crystal, symmetry, case, measured, functional, remark, result
monoclinic Lu3HfPd4, "Cm, No. 8", +1.6% strain applied along the [001] axis, -, MGGAC, -, calculated band gap 0.00 eV
corundum V2O3, R-3c, -3% biaxial strain in the (10-10) plane, -, r2SCAN meta-GGA, doubtful, "energy relative to the unstrained cell 10.11 meV/atom; mean in-plane stress, positive in tension -7.588 GPa"
tetragonal SrPtZnAl2, "I4mm, No. 107", -, -, HSE06 hybrid DFT, -, calculated band gap 0.00 eV
monoclinic SrPdO3, "C2/m, No. 12", "(010) biaxial strain, ε = +1%", -, r2SCAN meta-GGA, without LO-TO splitting, highest zone-center phonon 614 cm-1
Nb6TaAl, Cmmm, -, -, DFT (PBEsol), -, bulk modulus 177 GPa
orthorhombic Y2IrSi, "Amm2, No. 38", -, -, DFT (PBEsol), -, volume 21.3 Å³/atom
orthorhombic SrO3, "Aea2, No. 41", -, -, DD-r²SCANH, -, calculated smallest direct gap 6.568 eV
Zr4PdAg3, P4/mmm, -, -, r²SCAN+SOC, -, density of states within about 0.2 eV of the Fermi level 0.984 states/eV per atom
Ca2MgCrO6, I4/m, -, -, r2SCAN meta-GGA, -, electron effective mass 1.15 m_e
rhombohedral Sr2ZrPbO6, "R3, No. 146", -, -, DFT (PBEsol), -, density 6.652 g/cm³; mean distance to the nearest neighbour 2.168 Å; lattice constant a 5.875 Å; lattice constant c 14.27 Å; mean distance from Sr to its 6 nearest neighbours 2.627 Å
monoclinic molybdenum diarsenide, "C2/m, No. 12", -, "a = 9.062, b = 3.296, c = 7.715 Å (monoclinic OsGe2-type, C12/m1 setting, powder XRD, on the paper's own axes)", r2SCAN meta-GGA, -, density 8.008 g/cm³; mean distance to the nearest neighbour 2.545 Å; lattice constant a 9.072 Å; lattice constant b 3.329 Å; lattice constant c 7.744 Å; β of the conventional cell 119.3 °
TaMo2CrO6, R3, -, -, DFT (PBEsol), doubtful, transverse speed of sound in a polycrystal 3.208 km/s; elastic Debye temperature 493.2 K
monoclinic V3Si5Ge, "C2, No. 5", -, -, MACE-MPA-0 (machine-learned potential), -, formation energy -0.42 eV/atom
galena (PbS), Fm-3m, +1% biaxial strain in the (111) plane, "unstrained PbS (rocksalt, Fm-3m): smallest direct gap 0.41 eV (300 K, direct)", WC, -, calculated smallest direct gap 0.297 eV
orthorhombic YLuInF7, "Amm2, No. 38", -, -, optB88-vdW, -, hole mass (harmonic mean over directions) 3.938 m_e
gahnite (zinc aluminate), -, "(110) biaxial strain, ε = -2%", -, DFT-LDA, -, calculated smallest direct gap 4.090 eV